First-principles data

According to r²SCAN, TiO2 [I4/mmm] has a mean atomic volume of 11.8 Å3/atom. Experimentally, TiO2 (P42/mnm) has a volume of 10.39 Å³/atom (300 K, diffraction). According to r²SCAN, Na2O2 [P-62m] has a mean atomic volume of 12.0 Å3/atom. Experiment gives Na2O2 (P-62m) a volume of 12.48 Å³/atom (diffraction). At the r²SCAN level, CoNiPd2Sn4 [P2/m] shows a mean atomic volume of 18.6 Å3/atom. According to r2SCAN+U, Sr2Mn2O5 [Ama2] has a mean atomic volume of 13.3 Å3/atom. Experiment gives Sr2Mn2O5 (Pbam) a volume of 12.58 Å³/atom (diffraction). According to r2SCAN+U, LaCu3Fe4O12 [Im-3] has a mean atomic volume of 10.2 Å3/atom. In experiments on it, the volume is 10.21 Å³/atom (100 K, diffraction). At the r²SCAN level, K2S2O7 [P1] shows a mean atomic volume of 16.2 Å3/atom. In experiments on K2S2O7 (C2/c), the volume is 14.95 Å³/atom (diffraction). At the HSE level, Rb2NaP [P6_3/mmc] shows a mean atomic volume of 34.1 Å3/atom. According to r²SCAN, LaSbOSe2 [P-42m] has a mean atomic volume of 25.0 Å3/atom. At the r2SCANh level, AlP [Pbca] shows a mean atomic volume of 21.4 Å3/atom. According to r2SCAN+rVV10, α-ZrNCl [Pmmn] has a mean atomic volume of 19.6 Å3/atom. Experimentally, ZrNCl (R-3m) has a volume of 17.29 Å³/atom (diffraction). According to r2SCAN+rVV10, Cs2TlI7 [I4/mmm] has a mean atomic volume of 50.2 Å3/atom. At the r2SCAN+rVV10 level, Li5BO4 [Pmmn] shows a mean atomic volume of 7.9 Å3/atom.